Computed values

tetragonal Cd2ZnSe3 in I-4m2, +2% isotropic strain within the (001) plane / r2SCAN meta-GGA / strain along the (001) plane normal: -2.755 %
hexagonal SnSiC2 in P63mc, (0001) biaxial strain, ε∥ = -2.4%, ε⊥ = 0 / DFT (PBEsol) / energy difference ΔE with respect to the unstrained lattice: 21.48 meV/atom / average in-plane stress (tensile positive): -11.50 GPa
trigonal Al2GaP2As in P3m1, [11-20] axis strained uniaxially by +1% / MACE-MPA-0+D3(BJ) (machine-learned potential) / energy difference ΔE with respect to the unstrained lattice: 0.739 meV/atom / uniaxial stress (+ tensile, − compressive): 1.119 GPa
cubic KEuHfWO6 in F-43m / PBE+U / magnetization M: 0.70 μ_B/atom
orthorhombic titanium orthosilicate in Cmmm, +1.5% isotropic strain within the (010) plane / AM05 / calculated direct band gap: 1.094 eV
hexagonal Mn2SbPb in P-6m2 / PET-OMat-S (machine-learned potential) (remark: without LO-TO splitting) / maximum zone-center phonon frequency (no LO-TO splitting): 208 cm^-1
CsCl-type YCu / DFT (PBEsol) / a: 3.429 angstrom / ρ: 6.281 g/cc / ⟨dNN⟩: 2.969 angstrom; vs experimental value: a = 3.476 Å (CsCl type, 298 K)
cubic cesium lead chloride in Pm-3m, under an applied pressure of 2 GPa / HSE06@PBE / calculated direct band gap: 2.394 eV
K5NaTe3 in P-62m / DFT (PBE) (remark: doubtful) / hole effective mass (harmonic mean over directions): 1.308 mₑ
rhombohedral InScZnO4 in R3m / DFT-LDA / volume: 12.2 Å³ per atom
orthorhombic iron monoboride in Pnma, -2% isotropic strain within the (010) plane / PET-OMat-S (machine-learned potential) / volume: 7.8 Å³ per atom; vs experimental value: unstrained FeB (Pnma): volume = 8.23 Å³/atom (300 K, diffraction)
monoclinic InGa3N4 in Cm, -1% isotropic strain within the (100) plane / DFT (PBE) / a: 12.22 angstrom / unit-cell edge length b: 3.271 angstrom / cell parameter along the c axis: 5.687 angstrom / ρ: 6.255 g/cc / ⟨dNN⟩: 1.981 angstrom / shortest Ga–X distance (X in the first shell): 1.932 angstrom
WMoN2 in P3m1 / PET-OMAD-S (machine-learned potential) (remark: without LO-TO splitting) / maximum zone-center phonon frequency (no LO-TO splitting): 633 cm^-1
trigonal WMoS3Se in P3m1, [0001] axis strained uniaxially by -1.2% / GFN1-xTB (tight binding) / volume: 17.6 Å³ per atom
cubic Mn3Ga in Pm-3n / DFT (PBEsol) / a: 4.460 angstrom / ρ: 8.783 g/cc / ⟨dNN⟩: 2.296 angstrom; vs experimental value: Mn3Ga (tetragonal, I4/mmm): density = 7184 kg/m³, or 7.184 g/cm³ (300 K, from X-ray cell)
Ga6Se5S in Cm / r2SCAN+D3(BJ) / average Ga-site bond length (4 nearest neighbors): 2.434 angstrom
orthorhombic Ta2W3Re in Cmm2 / MACE-MPA-0 (machine-learned potential) / lowest q = 0 optical phonon frequency ν_opt (minus sign if imaginary): 56.40 cm^-1
cubic lithium tungstate in Fd-3m, (001) biaxial strain, ε∥ = +2.4%, ε⊥ = 0 / SevenNet-l3i5 (machine-learned potential) / energy difference ΔE with respect to the unstrained lattice: 5.942 meV/atom / average in-plane stress (tensile positive): 3.208 GPa
cubic LiZrPt2 in Fm-3m, under an applied pressure of 4 GPa / DFT (PBEsol) / calculated band-gap energy: 0.00 eV
tetragonal BaAl4 in I4/mmm, (001) biaxial strain, ε∥ = +4.5%, ε⊥ = 0 / PET-MAD-S 1.6 (machine-learned potential) / energy difference ΔE with respect to the unstrained lattice: 32.24 meV/atom / average in-plane stress (tensile positive): 4.431 GPa
monoclinic ZrTaNbSi6 in P2 / r2SCAN meta-GGA / average Nb-site bond length (10 nearest neighbors): 2.734 angstrom
L12 HfRh3, under an applied pressure of 4 GPa / r2SCAN meta-GGA / a: 3.892 angstrom / ρ: 13.72 g/cc / ⟨dNN⟩: 2.752 angstrom / shortest Hf–X distance (X in the first shell): 2.752 angstrom / distance from Hf to its farthest first-shell neighbor: 2.752 angstrom / volume strain εV: -1.578 %; vs experimental value: HfRh3 (Cu3Au type, Pm-3m) at ambient pressure: a = 3.911 Å
orthorhombic silicon disulfide / PBE+D2 / conduction-band effective mass: 0.91 mₑ
Mg3Zn5O8 in P3m1, P3m1 order with 25% unlike pairs / r2SCAN meta-GGA / calculated band-gap energy: 1.79 eV